| compound | space group | case | method | result | experimental value |
|---|---|---|---|---|---|
| KLuS2 | R-3m | +3% biaxial strain in the (10-10) plane | PBEsol | atomic volume 25.0 Å3/atom | unstrained KLuS2 (R-3m): volume = 24.61 Å³/atom (301 K, diffraction) |
| CuPt-ordered In₀.₅Al₀.₅P | R3m | -1.5% biaxial strain in the (0001) plane | PBEsol+D3(BJ) | calculated energy gap 1.05 eV | In0.5Al0.5P (alloy, F-43m): smallest direct gap = 2.61 eV (film, 6e+17 carriers per cm³, p-type cladding layer in laser structure, photoreflectance) |